the hafnium germanide Hf5Ge3 in P63/mcm was studied in PET-OMat-S (machine-learned potential), where its V/N equals 19.2 Å³ per atom.

Experimentally, GaP (zincblende, F-43m) has a bulk modulus of 88.7 GPa. hexagonal GaP was studied in r2SCAN meta-GGA, where its incompressibility equals 90 GPa.

ordered PbS0.5Se0.5 in R-3m was studied in DFT (PBEsol), where its V/N equals 27.0 Å³ per atom.

Within GFN1-xTB (tight binding), GeSi5 in Pmma (remark: without LO-TO splitting) is found to have a highest-frequency Γ mode without LO–TO splitting of 441 1/cm.

Within SevenNet-l3i5 (machine-learned potential), ordered Zr1.5Ti0.5O3Se in Pm is found to have an enthalpy of formation of -2.60 eV/atom.

Pd5NiGe3 in Amm2 was studied in r2SCAN+rVV10 (remark: doubtful: it includes the strain energy of another functional's geometry), where its enthalpy of formation equals -0.50 eV/atom.

Experiment gives unstrained MoP (P-6m2) a volume of 14.35 Å³/atom (diffraction). MoP in P63/mmc (+1.5% biaxial strain in the (10-10) plane) was studied in PET-MAD-S 1.6 (machine-learned potential), where its V/N equals 14.7 Å³ per atom.

Within DFT (PBEsol), the Fe-Ga compound Fe2Ga in Cmmm (P = 9 GPa) is found to have a unit cell dimension a of 3.978 Å, a unit-cell parameter b of 6.899 Å, a cell length c of 2.466 Å, a crystallographic density Dx of 8.904 g cm⁻³, a ⟨dNN⟩ of 2.353 Å and a minimum first-shell distance around Ga of 2.466 Å.

As measured, unstrained PbBr2 (Pnma) has a volume of 30.34 Å³/atom (diffraction). the lead bromide PbBr2 in Cmce (biaxial ε∥ = +1%, (001) plane) was studied in rev-vdW-DF2, where its V/N equals 36.5 Å³ per atom.

Within DFT (PBE), the gallium yttrium nitride GaY3N4 in P-43m is found to have a V/N of 16.6 Å³ per atom.

Within DFT (PBE), WMoCuAl5 in P4/mmm (+2.25% shear strain between [110] and [001]) is found to have a near-Fermi-level density of states (DOS, window half-width ≈ 0.2 eV) of 0.117 states/eV per atom.

Zn2SnSiO6 in R3 was studied in DFT (PBEsol), where its me* equals 0.25 m₀.

ordered MnZr0.5Ti0.5O3 in R3 (biaxial ε∥ = -1.5%, (0001) plane) was studied in DFT-LDA, where its calculated minimum direct energy gap equals 0.973 eV.

A two-dimensional (2D) nanosheet of molybdenum selenide Mo3Se4 was studied in PW91, where its work function φ equals 4.78 eV.

Within r2SCAN meta-GGA, Ca2OF2 in Cmmm (P = 3 GPa) is found to have a calculated E_gap of 3.50 eV.

the Pt-Ni-Al compound Pt3NiAl4 in R3 was studied in EAM (force field), where its V/N equals 14.8 Å³ per atom.

Within PET-OMat-S (machine-learned potential), the Be-Ag-Zn compound Be4AgZn in F-43m is found to have a Voigt–Reuss–Hill shear modulus of 89.60 GPa, a Young's modulus (Voigt–Reuss–Hill average) of 215.2 GPa, a C11 of 245.0 GPa, a C12 of 57.23 GPa and a C44 of 86.85 GPa.

When TiPd3 (Pm-3m) is measured, the volume is 13.94 Å³/atom (diffraction). Within EAM (force field), L12 TiPd3 in Pm-3m is found to have a V/N of 15.7 Å³ per atom.

Within PBEsol+D3(BJ), Al4Ga2AsPSb4 in P3m1 (biaxial ε∥ = -1.6%, (0001) plane) (remark: doubtful: it includes the strain energy of another functional's geometry) is found to have an E_strain of 0.906 meV/atom.

Within DFT (PBEsol), the tungsten molybdenum nitride W6MoN7 in P-6m2 is found to have a near-Fermi-level density of states (DOS, window half-width ≈ 0.4 eV) of 0.511 states/eV per atom.

orthorhombic Ca2Si (+5.4% [100]/[010] shear strain) was studied in DFT (PBEsol) (remark: without LO-TO splitting), where its highest-frequency Γ mode without LO–TO splitting equals 266 1/cm.

In the lab, PbTe (Fm-3m) shows a volume of 33.61 Å³/atom (298 K, diffraction). rock-salt PbTe was studied in revTPSS, where its V/N equals 34.2 Å³ per atom.

Experiment gives unstrained ZrTiO4 (alloy, Pbcn) a highest zone-centre phonon of 799 cm⁻¹ (Raman spectroscopy). ZrTiO4 in Cmmm (+0.75% uniaxial strain along [001]) was studied in rigid-ion Morse (force field) (remark: without LO-TO splitting), where its highest-frequency Γ mode without LO–TO splitting equals 908 1/cm.

Within vdW-DF-cx, the W-Mo compound W4Mo3 in Fmmm (biaxial ε∥ = +1%, (001) plane) is found to have a near-Fermi-level density of states (DOS, window half-width ≈ 0.2 eV) of 0.534 states/eV per atom.

ZrTa2CN2 in Pm was studied in MACE-MPA-0 (machine-learned potential), where its Voigt–Reuss–Hill shear modulus equals 93.93 GPa and its Young's modulus (Voigt–Reuss–Hill average) equals 249.8 GPa.

A two-dimensional (2D) nanosheet of NiIBr (biaxial in-plane strain ε = +2%) was studied in DFT (PBE), where its calculated E_gap equals 0.60 eV.

Measurements on SiO2 (P3221) find a volume of 12.55 Å³/atom (diffraction). beta-cristobalite SiO2 in I-42d was studied in WC, where its V/N equals 13.9 Å³ per atom.

Within WC, Al3PAs2 in Cm is found to have a calculated E_gap of 1.30 eV.

KPtS6I in P-31c was studied in DFT (PBE) (remark: doubtful: it includes the strain energy of another functional's geometry), where its E − E(P312 ordering) equals 0.549 meV/atom.

Within DFT-LDA, Ge2SeS in Pmc21 is found to have a V/N of 20.3 Å³ per atom.

Within DFT (PBEsol), the hafnium zirconium carbide Hf2ZrC3 in P-3m1 (in the Hf2TiC3 lattice) is found to have a ⟨dNN⟩ of 2.251 Å and a mean bond length between the Zr site and its 6 nearest neighbours of 2.269 Å.

the barium bismuth arsenide Ba4BiAs in Cmcm (biaxial ε∥ = +2.25%, (100) plane) was studied in PET-OMAD-S (machine-learned potential), where its E_strain equals 7.437 meV/atom and its mean in-plane stress (negative in compression) equals 1.270 GPa.